Simulation summary

## tetragonal CaPbTi2O6 (P4/mmm)
PBEsol+U results
computed smallest direct gap: 2.355 eV

## trigonal ordered In0.5Ga0.5Se0.75Te0.25 (P3m1), -2.4% biaxial strain in the (0001) plane
PBE+D3(BJ) results
atomic volume: 27 Å³ per atom

## hexagonal ZrNi6Ge3Si3 (P-6m2)
PW91 results
remark: doubtful: it includes the strain energy of another functional's geometry
ΔHf: -0.4 eV/atom

## tetragonal CaSnBi2 (P4/mmm)
PBEsol results
atomic volume: 29 Å³ per atom

## trigonal Te, -3% biaxial strain in the (0001) plane
PBE+D3(BJ) results
atomic volume: 31 Å³ per atom
measured: unstrained Te (P3121): volume = 33.99 Å³/atom (diffraction)

## orthorhombic ordered Zr0.25Ti0.75O2 (Immm), +2% biaxial strain in the (001) plane
r2SCAN results
computed band gap: 2.2 eV

## BiSbI6, nanosheet, +2% uniaxial strain along a shortest lattice vector
r2SCAN results
computed smallest direct gap: 2.644 eV

## Mg2Zn2S3Se (P3m1)
PBEsol results
computed smallest direct gap: 1.751 eV